Hf3Ni4Ge4 [Immm, orthorhombic] was studied in r²SCAN, where its calculated energy gap including spin-orbit interaction equals 0.00 eV.
Pt12AuIn3 [P4/mmm, tetragonal] was studied in r²SCAN, where its n(Pt 5d) per atom summed over filled states equals 9.0, its EF-referenced center of mass of the occupied Pt 5d partial DOS equals -3.12 eV, its n(Au 5d) per atom summed over filled states equals 9.6, its EF-referenced center of mass of the occupied Au 5d partial DOS equals -4.42 eV, its n(In 5s) per atom summed over filled states equals 1.1 and its EF-referenced center of mass of the occupied In 5s partial DOS equals -6.70 eV.
YRh4ZnAl2 [P4/mmm] was studied in r²SCAN, where its CIELAB lightness equals 77, its CIELAB a* (+ red, − green) equals -2, its CIELAB yellow-blue coordinate b* equals 7 and its CIELAB chroma C* equals 7.
SrHf(BO3)2 [R-3] was studied in r²SCAN, where its modulus of rigidity (G) equals 50.7 GPa, its elastic modulus equals 132 GPa, its negative ratio of transverse to axial strain equals 0.30, its calculated density equals 5.25 g/cc, its B equals 104 GPa and its universal anisotropy equals 2.1.
Within r²SCAN, SrBi2O6 [P63/mcm] is found to have an absolute value of the nuclear quadrupole coupling constant of bismuth of 113 MHz, a maximum bismuth nuclear quadrupole resonance (NQR) frequency of 18.9 MHz, an electric field gradient Vzz at O of -10.5 ×10²¹ V/m², an O-site field-gradient asymmetry parameter of 0.71, an absolute value of the nuclear quadrupole coupling constant of oxygen of 6.53 MHz and a maximum oxygen nuclear quadrupole resonance (NQR) frequency of 1.81 MHz.
MgIr3P2 [C2/m, monoclinic] was studied in r²SCAN, where its mean Bader effective charge QB of Mg equals 1.69 e, its mean Bader effective charge QB of Ir equals -0.53 e and its mean Bader effective charge QB of P equals -0.05 e.
Within r²SCAN, filled skutterudite YbFe4Sb12 is found to have a C11 of 174 GPa, a C12 of 24.2 GPa and a C44 of 44.0 GPa.
Within r²SCAN+U, BaCu8Mg2V6O26 [Pm] is found to have a n(Ba 5p) per atom summed over filled states of 5.9, an occupied Ba 5p band center relative to the valence band maximum of -10.72 eV, a n(Cu 3d) per atom summed over filled states of 9.2, an occupied Cu 3d band center relative to the valence band maximum of -3.53 eV, a n(V 3d) per atom summed over filled states of 2.9 and an occupied V 3d band center relative to the valence band maximum of -3.69 eV.
Within r²SCAN, Au4In3Sn [I4/mmm, tetragonal] is found to have a 5d-projected local density of states at the Fermi level per eV per gold atom of 0.072, a 5s-projected local density of states at the Fermi level per eV per indium atom of 0.13, a 5p-projected local density of states at the Fermi level per eV per indium atom of 0.38, a 5s-projected local density of states at the Fermi level per eV per tin atom of 0.068 and a 5p-projected local density of states at the Fermi level per eV per tin atom of 0.67.
RbRa4F10 [I4/mmm, tetragonal] was studied in HSE, where its calculated band-gap energy equals 0.0 eV.
Within HSE, cubic BaSnO3 [Pm-3m, cubic] is found to have a calculated minimum direct energy gap of 2.95 eV, a calculated energy gap including spin-orbit interaction of 2.51 eV and a calculated minimum vertical band gap in the presence of SOC of 2.90 eV. Measurements on BaSnO3 (Pm-3m) find a smallest direct gap of 3.1 eV (cubic perovskite, single crystal, optical transmission) and a band gap of 3.1 eV (perovskite).
Within r²SCAN, Pd2HfGa [Pmmn, orthorhombic] is found to have a n(Pd 4d) per atom summed over filled states of 9.2, an EF-referenced center of mass of the occupied Pd 4d partial DOS of -3.85 eV, a n(Hf 5d) per atom summed over filled states of 2.9, an EF-referenced center of mass of the occupied Hf 5d partial DOS of -3.10 eV, a n(Ga 4s) per atom summed over filled states of 1.1 and an EF-referenced center of mass of the occupied Ga 4s partial DOS of -7.15 eV.